DFT results

According to PBE, SnSi₅Ge₆ [P3m1] has a ΔEf of 0.07 eV atom⁻¹.
At the PBEsol level, η-Sn₄Au [Ccce] (-2.25% biaxial (001) strain at constant perpendicular cell length) (remark: doubtful) shows a strain energy per atom of 13.23 meV atom⁻¹.
According to LDA, Ni₃Pt₃CoFe [P4̄m2] has a magnetization M of 0.97 μB per atom.
At the PBE+D3(BJ) level, Sb2Se2Te [R-3m] shows a volume of 27.9 Å³/atom. Experimentally, Sb2Se2Te (R3m) has a volume of 28.79 Å³/atom (diffraction).
According to PBE, SnZrSr₂O₆ [P4/mmm] (in the unit cell of Sr₂RuSnO₆) has a calculated bandgap energy of 3.79 eV.
According to PBE, CuPt-ordered InP₀.₅As₀.₅ ((0001)-plane biaxial strain: -1.5%) has a lattice parameter a of 4.219 Å, a lattice parameter c of 21.18 Å, a theoretical density of 5.118 g/cm³, an average distance from each atom to its closest neighbor of 2.588 Å, a minimum first-shell coordination distance d_min of P of 2.575 Å and a maximum first-shell bond length around phosphorus of 2.580 Å.
According to PBE+D3(BJ), WReSnSe6 [Cm] (-2% biaxial strain in the (001) plane) has a lattice parameter a of 11.76 Å, a cell length b of 3.114 Å, a lattice parameter c of 10.60 Å, a theoretical density of 8.558 g/cm³, an average distance from each atom to its closest neighbor of 2.571 Å and a minimum first-shell coordination distance d_min of W of 2.522 Å.
According to LDA, Al₂GaInN₄ [P4̄2m] ((100)-plane biaxial strain: +1.5%) has a lattice parameter c of 4.580 Å, a theoretical density of 5.218 g/cm³, an average distance from each atom to its closest neighbor of 1.939 Å, a minimum first-shell coordination distance d_min of Ga of 1.962 Å, a maximum first-shell bond length around gallium of 1.962 Å and a strain along the (100) plane normal of -1.759 %.
At the PBE level, In₂PtSr [Cmcm] (under +4.5% shear between [001] and [100]) shows an average distance from each atom to its closest neighbor of 2.892 Å, a minimum first-shell coordination distance d_min of In of 2.814 Å and a maximum first-shell bond length around indium of 3.672 Å.
At the rSCAN level, Sn₂Ni₃Ag₂ [C2/m] (+1.5% strain applied along the [010] axis) shows an average DOS within approximately ±0.2 eV of the Fermi level of 0.581 states/eV per atom, a strain energy per atom of 0.897 meV atom⁻¹ and a σ (uniaxial, tension positive) of 1.108 GPa.
According to PBE+D3(BJ), ordered In₀.₅Ga₀.₅Te [P6̄m2] has a volume of 32.3 Å³/atom.
At the PBE level, orthorhombic barium titanate ((001)-plane biaxial strain: -1%) shows a calculated bandgap energy of 2.34 eV. Experimentally, unstrained BaTiO3 (tetragonal, P4mm) has a band gap of 3.3 eV.
According to PBEsol, a sheet of RuFeCS has an average distance from each atom to its closest neighbor of 2.050 Å, a thickness between the outermost atoms of 4.882 Å, a lattice parameter a of 2.776 Å, a cell length b of 5.210 Å and an average S-site bond length (6 nearest neighbors) of 2.484 Å.
According to r2SCAN, SnGe [I-4m2] has an average DOS within approximately ±0.2 eV of the Fermi level of 0.417 states/eV per atom and an average band velocity magnitude at EF of 12.69 10⁵ m/s.
At the GW (G0W0@PBE) level, GaN (gallium nitride) (+1.5% strain applied along the [112̄0] axis) shows a calculated lowest direct band-gap energy E_dir of 2.949 eV. In experiments on unstrained GaN (wurtzite, P63mc), the band gap is 3.5 eV.
According to r2SCAN, tetragonal potassium niobate (-1.5% strain applied along the [110] axis) has a lattice parameter a of 3.955 Å, a lattice parameter c of 4.136 Å, a theoretical density of 4.622 g/cm³, an average distance from each atom to its closest neighbor of 2.086 Å, a minimum first-shell coordination distance d_min of K of 2.773 Å and a maximum first-shell bond length around potassium of 2.951 Å. In the lab, unstrained KNbO3 (distorted perovskite, Amm2) shows a density of 4.62 g/cm³. In the lab, unstrained KNbO3 (tetragonal, P4mm) shows a = 3.997, c = 4.064 Å (phase above 224 C).
At the LDA level, CuH₂ [P4₂/mnm] shows a K0 of 85 GPa.
At the r2SCAN level, Nb₄Ta₂CN₂ [C2] shows a lattice parameter a of 5.337 Å, a cell length b of 9.248 Å, a lattice parameter c of 4.947 Å, a theoretical density of 10.52 g/cm³, an average distance from each atom to its closest neighbor of 2.164 Å and an interaxial angle β in the conventional cell of 90.21 degrees.
According to PBEsol, BAlAsSb [Pmm2] has a ΔEf of 0.19 eV atom⁻¹.
According to rigid-ion Morse (force field), MgZnO2 [P3m1] (+1% biaxial strain in the (10-10) plane) has a volume of 11.9 Å³/atom.
At the r2SCAN level, TiP (titanium phosphide) [Fm3̄m] shows a volume of 15.5 Å³/atom.
At the PBE+D3(BJ) level, Ga₂B₂N₃P [Pmm2] shows a volume of 11.0 Å³/atom.
At the PBEsol level, B₂NP [P3m1] (+1% strain applied along the [0001] axis) shows a lowest ω_opt(Γ) (< 0 if imaginary) of 271.4 1/cm.
At the PBEsol level, SnNa₂CSbO₇ [P2₁/m] shows a theoretical density of 3.728 g/cm³, an average distance from each atom to its closest neighbor of 1.801 Å, a lattice parameter a of 5.686 Å, a cell length b of 7.236 Å, a lattice parameter c of 8.890 Å and an interaxial angle β in the conventional cell of 90.80 degrees.
At the GW (G0W0@PBE) level, tetragonal rutile tin dioxide shows a calculated lowest direct band-gap energy E_dir of 2.519 eV. Measurements on SnO2 (P42/mnm) find a band gap of 3.5 eV (n-type electrode).
According to HSE06+D3(BJ), TiTaN₂ [P6̄m2] has a calculated bandgap energy of 0.00 eV.
According to r²SCAN+D3(BJ)-ATM, La₂Si₂O₇ (lanthanum disilicate) [P2₁/m] ((001)-plane biaxial strain: +1.5%) has a volume of 14.9 Å³/atom. Experiment gives unstrained La2Si2O7 (P-1) a volume of 13.17 Å³/atom (diffraction).
According to PBE, TiZr₄HfN₆ [Cm] ((100)-plane biaxial strain: -3.6%) has a maximum first-shell bond length around zirconium of 2.392 Å and a strain along the (100) plane normal of 3.409 %.
At the PBE level, TiCdO₂S [P4/mmm] (in the unit cell of PbTiO₂S) shows an average DOS within approximately ±0.2 eV of the Fermi level of 0.149 states/eV per atom.
At the PBE level, Sn₂NiCuAg₄ [Pm] ((100)-plane biaxial strain: +2.4%) shows a volume of 17.9 Å³/atom.
According to PBEsol, SnSi₃C₂Ge₂ [Pmm2] (-1.5% strain applied along the [010] axis) has a volume of 16.2 Å³/atom.
At the HSE06 level, antifluorite Li2Se [Fm-3m] (+0.5% biaxial strain in the (110) plane) shows a calculated lowest direct band-gap energy E_dir of 4.253 eV.